{"formula": "MgZr3Fe8", "sg": "R3m", "xc": "r2SCAN meta-GGA", "density ρ [g/cm^3]": 7.06, "ΔE vs. competing phases [meV per atom]": 27, "E_coh per atom [eV per atom]": 4.80, "N(EF) [per eV per atom]": 0.49}
{"formula": "Nb4V2Si5", "sg": "No. 72", "xc": "r2SCAN meta-GGA", "density ρ [g/cm^3]": 6.35, "ΔE vs. competing phases [meV per atom]": -15, "E_coh per atom [eV per atom]": 5.99, "N(EF) [per eV per atom]": 0.56}
{"formula": "Li2Mn3F8", "sg": "No. 2", "xc": "r²SCAN+U", "largest site-resolved magnetic moment [Bohr magnetons]": 4.22, "magnetization [T]": 0.38, "energy change from FM to the most stable non-FM ordering [meV per magnetic atom]": -14}
{"formula": "(10-1) Ca3Al2P4 surface", "sg": "No. 15", "xc": "r2SCAN meta-GGA", "ionisation energy [eV]": 4.34}
{"formula": "MgSiO3 ilmenite", "xc": "r2SCAN meta-GGA", "density ρ [g/cm^3]": 3.81, "ΔE vs. competing phases [meV per atom]": 109, "E_coh per atom [eV per atom]": 5.94, "observed": "density 3.81 g/cm³ (ilmenite)"}
{"formula": "fcc Ba", "xc": "r2SCAN meta-GGA", "formation energy [eV per atom]": 0.03}
{"formula": "Ca2Si5N8", "sg": "No. 9", "xc": "r²SCAN+rVV10", "mean atomic volume [Å^3/atom]": 11.9}
{"formula": "Cu3SiTe4", "sg": "No. 121", "xc": "r²SCAN+rVV10", "compression modulus [GPa]": 64}
{"formula": "Mg6Ni16As7", "sg": "Fm-3m", "xc": "r2SCAN meta-GGA", "density ρ [g/cm^3]": 7.16, "ΔE vs. competing phases [meV per atom]": 8, "E_coh per atom [eV per atom]": 3.96, "N(EF) [per eV per atom]": 0.42}
{"formula": "(210) MnFeSi2 surface", "sg": "No. 4", "xc": "r2SCAN meta-GGA", "surface energy [J/m2]": 1.91}
{"formula": "rock salt HfN", "xc": "r2SCAN meta-GGA", "compression modulus [GPa]": 284, "observed": "bulk modulus 260 GPa"}
{"formula": "ThNbC2", "sg": "R-3m", "xc": "r2SCAN meta-GGA", "formation energy [eV per atom]": -0.42}